We ran r2SCAN on Li₅CuTl₂Pb in #65 and found that its volume is 19 Å3/atom.

We ran r2SCAN on LaTa₈N in #107 and found that its volume is 19 Å3/atom.

When NaRhF6 in I-4m2 is calculated with r2SCAN, the volume is 15 Å3/atom.

We ran r2SCAN on Ta₂NiP in #31 and found that its volume is 14 Å3/atom.

We ran PBE on CsKHg2I6 in C2221 and found that its volume is 92 Å3/atom.

We ran HSE06 on wurtzite BP and found that its volume is 12 Å3/atom. Experiment gives BP (F-43m) a volume of 11.68 Å³/atom (diffraction).

We ran PBE on YRh₃C in #221 and found that its volume is 15 Å3/atom.

We ran PBE+D3 on Ag₂CO₃ in #143 and found that its volume is 13 Å3/atom. As measured, Ag2CO3 (P21/m) has a volume of 12.57 Å³/atom (diffraction).

We ran r2SCAN+U on Fe5O8 in F-43m and found that its volume is 11 Å3/atom.

When MgMnFeF₆ in #102 is calculated with r2SCAN+U, the volume is 12 Å3/atom.

When NbVO₃(OH) in #1 is calculated with r2SCAN+rVV10, the volume is 10 Å3/atom.

We ran PBE on LiBeSi₃N₅ in #4 and found that its volume is 9 Å3/atom.

We ran r2SCAN on Lu₃Mg₃Ga₂B in #189 (NM calculation) and found that its volume is 20 Å3/atom.

We ran HSE06 on LiMgPdSb in #216 and found that its volume is 17 Å3/atom.

When BaCa₂Bi₂ in #164 is calculated with PBE, the volume is 41 Å3/atom.

When KLi₂Br₃ in #115 is calculated with r2SCAN+rVV10, the volume is 26 Å3/atom.

We ran r2SCAN on La3MnO in Pm-3m and found that its volume is 26 Å3/atom.

When thortveitite-type Mn₂P₂O₇ is calculated with r2SCAN+U, the volume is 12 Å3/atom. Experimentally, Mn2P2O7 (C2/m) has a volume of 11.45 Å³/atom (diffraction).

When YAu₃ in #59 is calculated with r2SCAN, the volume is 20 Å3/atom.

We ran HSE06 on CdIn₂S₄ in #227 and found that its volume is 23 Å3/atom. Measurements on CdIn2S4 (Fd-3m) find a volume of 22.48 Å³/atom (diffraction).

When CaGa₂Se₄ in #82 is calculated with r2SCAN+D3, the volume is 26 Å3/atom. Measurements on CaGa2Se4 (Fddd) find a volume of 25.00 Å³/atom (diffraction).

When AuTeBr7 in P-1 is calculated with r2SCAN+rVV10, the volume is 33 Å3/atom.

We ran r2SCAN+rVV10 on Tl2PuBr6 in P-31m and found that its volume is 38 Å3/atom.

When Sr2FeRuO6 in P-1 is calculated with r2SCAN, the volume is 12 Å3/atom.

We ran r2SCAN+rVV10 on Ta₃C₃SeCl in #166 and found that its volume is 15 Å3/atom.

When CaY₂O₄ in #63 is calculated with r2SCAN, the volume is 14 Å3/atom.

When RbFeF₃ in #123 is calculated with r2SCAN, the volume is 14 Å3/atom.

When Mn₂NiCuSb₂ in #115 is calculated with PBE, the volume is 18 Å3/atom.

When Ti₂W₅Ru in #123 is calculated with r2SCAN, the volume is 16 Å3/atom.

We ran r2SCAN on Ba₂CaWO₆ in #87 and found that its volume is 15 Å3/atom. As measured, Ba2CaWO6 (I4/m) has a volume of 14.76 Å³/atom (diffraction).

We ran r2SCAN on TlSb₂O₆ in #162 and found that its volume is 15 Å3/atom.

We ran r2SCAN+U on Fe2CrO4 in Cmc21 and found that its volume is 10 Å3/atom.